First-principles data

Calculations on a neutral germanium-on-calcium antisite in Ca3Ru4Ge4 (space group I-43m, No. 217) (simulation box of 44 atoms) with GGA-PBEsol yield a density of states within about 0.4 eV of the Fermi level of 0.541 states/eV per atom.

Calculations on La3RhAl3Ge2 (space group P31m) with r²SCAN yield a density of states within about 0.4 eV of the Fermi level of 0.391 states/eV per atom.

Calculations on Ca2RhAl3 (space group R-3m, No. 166) with mBEEF yield a density of states within about 0.4 eV of the Fermi level of 0.478 states/eV per atom.

With HSE, we obtain for scandium incorporated on the titanium sublattice (14-fold site) in Ti5Ni3 (space group P4/mmm, No. 123) (substitution level 1/20) a density of states within about 0.4 eV of the Fermi level of 0.633 states/eV per atom.

Calculations on Zr substituting for Ta in TaPd (space group P4/nmm) (1 in 16) with HISS yield a density of states within about 0.4 eV of the Fermi level of 0.338 states/eV per atom.

Calculations on gallium incorporated on the germanium sublattice in Zr4Ni7Ge6 (space group Im-3m, No. 229) (substitution level 1/12) with HSE yield a density of states within about 0.4 eV of the Fermi level of 0.605 states/eV per atom.

With GGA-PBEsol, we obtain for AgRh5Se8 (space group I-4m2, No. 119) a density of states within about 0.4 eV of the Fermi level of 0.538 states/eV per atom.

Calculations on niobium(IV) selenide (space group Cm, No. 8) with HSE06+D3(BJ) yield a density of states within about 0.4 eV of the Fermi level of 0.598 states/eV per atom.

Calculations on barium incorporated on the calcium sublattice (14-fold site) in Ca2PdAu3In2 (space group P3m1, No. 156) (substitution level 1/8) with MS-B86bl yield a density of states within about 0.4 eV of the Fermi level of 0.419 states/eV per atom.

With GGA-PBEsol, we obtain for a neutral H interstitial in NbMoCr2C2 (space group P4mm) (24-atom cell) a density of states within about 0.4 eV of the Fermi level of 0.642 states/eV per atom.

Calculations on CuAuAgIn2Sn (space group Pmm2, No. 25) with HSE yield a density of states within about 0.4 eV of the Fermi level of 0.303 states/eV per atom and an energy of mixing from Au2AgIn2Sn and Cu2AgIn2Sn in the P-4m2 structure of 3.873 meV/atom.

With r2SCAN+SOC, we obtain for lead incorporated on the arsenic sublattice in Ti2NiAs (space group P-1, No. 2) (substitution level 1/8) a density of states within about 0.4 eV of the Fermi level of 0.814 states/eV per atom.

With GGA-PBEsol, we obtain for manganese incorporated on the copper sublattice in Pt2CuAl (space group P4/mmm, No. 123) (x_Mn = 25%) a density of states within about 0.4 eV of the Fermi level of 0.266 states/eV per atom, a spin polarisation near the Fermi level of -18.54 %, a net spin moment of the cell of 4.125 μB and a largest spin moment on one atom of 3.591 μB.

Calculations on cadmium incorporated on the antimony sublattice in TiPd5Sb (space group P4/mmm, No. 123) (substitution level 1/4) with r²SCAN yield a density of states within about 0.4 eV of the Fermi level of 0.447 states/eV per atom.

Calculations on palladium incorporated on the tantalum sublattice (site 1 of 3) in 4Ha-tantalum(IV) selenide (substitution level 1/16) with TM (remark: doubtful: the cells may differ in a second way, such as a distortion that only some of them made, so their differences needn't come from the stated change) yield a density of states within about 0.4 eV of the Fermi level of 0.540 states/eV per atom.

Calculations on Cu2SiSe3 (space group Imm2, No. 44) with GGA-PBEsol yield a density of states within about 0.4 eV of the Fermi level of 0.148 states/eV per atom.

Calculations on palladium incorporated on the nickel sublattice (site 1 of 3) in TaNi7 (space group P-6m2, No. 187) (substitution level 1/21) with DFT-LDA yield a density of states within about 0.4 eV of the Fermi level of 1.395 states/eV per atom.

Calculations on BaAu4Bi (space group F-43m) with r2SCAN+D3(BJ)-ATM yield a density of states within about 0.4 eV of the Fermi level of 0.297 states/eV per atom.

Calculations on selenium incorporated on the phosphorus sublattice in Ti4P3 (space group I-43d, No. 220) (substitution level 1/12) with BLYP yield a density of states within about 0.4 eV of the Fermi level of 0.770 states/eV per atom.

Experiment gives CrFeAs (P-62m) an ordered moment of 1.11 μB (single crystal, for Cr, 2.5 K, single-crystal neutron diffraction). With r²SCAN, we obtain for CrFeAs (space group P-62m, No. 189) (remark: not the ground state) a density of states within about 0.4 eV of the Fermi level of 1.006 states/eV per atom, a spin polarisation near the Fermi level of 3.29 % and a largest spin moment on one atom of 2.796 μB.

With r²SCAN, we obtain for molybdenum incorporated on the vanadium sublattice in A15 V3Ge (x_Mo = 4.17%) a density of states within about 0.4 eV of the Fermi level of 1.149 states/eV per atom.

With DFT-LDA, we obtain for Rh substituting for Ga in B2 CoGa (space group Pm-3m) (1 in 16) a density of states within about 0.4 eV of the Fermi level of 0.739 states/eV per atom.

Calculations on palladium incorporated on the platinum sublattice in PtIn6 (space group P4/mmm, No. 123) (substitution level 1/4) with AM05 yield a density of states within about 0.4 eV of the Fermi level of 0.474 states/eV per atom.

With MS-PBEl, we obtain for Ti3FeCoZn (space group I4/mmm, No. 139) a density of states within about 0.4 eV of the Fermi level of 0.625 states/eV per atom, a spin polarisation near the Fermi level of 33.41 % and a largest spin moment on one atom of 1.353 μB.